Q: What does r²SCAN give for Pt2 Si1 Yb1 [Cmcm, orthorhombic] (no spin)?
A: The theoretical density is 14.37 g/cm3, the cohesive energy per atom is 5.61 eV per atom and the density of states at the Fermi level is 0.83 per eV per atom.

Task: estimate the r²SCAN result for the (111) surface plane of Zn1 Zr3 [Pm-3m, cubic].
Answer: γ<sub>surf</sub> 1.70 J/m²

Q: What does r²SCAN give for calcite-type GaBO3 [R-3c]?
A: The total magnetic moment per atom is 0.00 μB per atom.

Q: What does r²SCAN give for chalcopyrite CuAlS<sub>2</sub> [I-42d, tetragonal]?
A: The electronic contribution to the dielectric constant from r2SCAN is 5.99.

Q: What does r²SCAN+U+rVV10 give for VIBr2 [P-1]?
A: The theoretical density is 4.49 g/cm3.

Q: What does r²SCAN+rVV10 give for CsLaCdTe3 [Cmcm]?
A: The formation energy per atom is -1.37 eV per atom.

Task: estimate the GGA-PBE result for Cs4 Mn1 Se4 Sr1 [I222, orthorhombic].
Answer: volume per atom 41.6 Å3/atom

Task: estimate the r²SCAN result for Sb4 Y2 Zn1 [I-4m2, tetragonal].
Answer: K<sub>0</sub> 63 GPa

Q: What does GGA-PBE give for B2 Rh1 Ta2 [P4/mnc, tetragonal]?
A: The total magnetic moment per atom is 0.00 μB per atom.

Q: What does r²SCAN+U give for F6 Fe1 Mg1 Na1 [Imma, orthorhombic]?
A: The volume per atom is 15.0 Å3/atom.

Q: What does r²SCAN+rVV10 give for Ba1 Co1 S2 [Cmcm, orthorhombic]?
A: The site magnetic moment (max.) is 2.15 Bohr magnetons, the μ<sub>0M</sub> is 0.00 T and the energy by which FM order is favored over the best competing order is -218 meV per magnetic atom.
Measurements on Ba1 Co1 S2 (P4/nmm) find an ordered moment of 3 μB (for Co, roughly, by neutron diffraction, on a powder).

Task: estimate the r²SCAN result for B2 Mn2 Th1 [Fddd, orthorhombic].
Answer: total magnetic moment per atom 0.00 μB per atom